DFT results

Compound  Symmetry  System  Theory  Remark  Result  experimental value
CoRhAl3  P3m1  -  MACE-MPA-0 (machine-learned potential)  -  shear modulus (Hill average) 71.97 GPa; Young's modulus (Hill average) 184.5 GPa; elastic constant C11 221.2 GPa; elastic constant C12 93.41 GPa; elastic constant C13 89.75 GPa; elastic constant C33 286.0 GPa  -
B6O  R-3m  -3% biaxial strain in the (0001) plane, other dimensions held  LAK  doubtful  hole mass (harmonic mean over directions) 0.558 m_e  -
GaBP2  P3m1  -  DFT-LDA  -  volume 15 Å³ per atom  -
MgCNi3  Pm-3m  ε_biax = -3.6% in the (001) plane  r2SCAN+rVV10  -  density of states within about 0.2 eV of the Fermi level 0.769 states/eV per atom; Drude plasma energy (mean over directions) 3.605 eV; Drude plasma energy (in the basal plane) 3.598 eV; Drude plasma energy (along c) 3.618 eV; resistivity times mean free path, ρλ (mean over directions) 10.62 10⁻¹⁶ Ω m²; resistivity times mean free path, ρλ (in the basal plane) 10.78 10⁻¹⁶ Ω m²  unstrained MgCNi3 (Pm-3m): plasma energy = 2.11 eV (polycrystal, 300 K, Drude-Lorentz fit to infrared conductivity)
TiRu2Ga  P4/mmm  lattice fixed to that of TiRu2Al  DFT (PBEsol)  -  mean distance to the nearest neighbour 2.606 Å; mean distance from the Ga site to its 8 nearest neighbours 2.606 Å  -
VWCN  R3m  -  LAK  -  volume 10 Å³ per atom  -
TiAl3  P4/mmm  -  MACE-MPA-0 (machine-learned potential)  -  energy of formation -0.2 eV per atom  TiAl3 (I4/mmm): formation enthalpy = -34 kcal/mol, or -0.369 eV/atom
HfZr3C4  P4/mmm  -  DFT (PBEsol)  -  volume 13 Å³ per atom  -
VW2MoC4  Pmm2  -  DFT (PBEsol)  -  energy of formation -0.2 eV per atom  -
Al4PAsSb2  I-42m  -  DFT (PBEsol)  -  elastic constant C13 48.56 GPa; elastic constant C33 95.74 GPa; elastic constant C44 43.42 GPa; Poisson's ratio (Hill average) 0.274; Vickers hardness (empirical estimate) 5.176 GPa; longitudinal speed of sound in a polycrystal 5.414 km/s  -
HgF2  Fm-3m  -1.6% uniaxial strain along [111]  PBE+D3(BJ)  -  theoretical band gap 1.2 eV  -
NaNbSe2  P63/mmc  -  PBE0@PBE  -  theoretical band gap 1.5 eV  -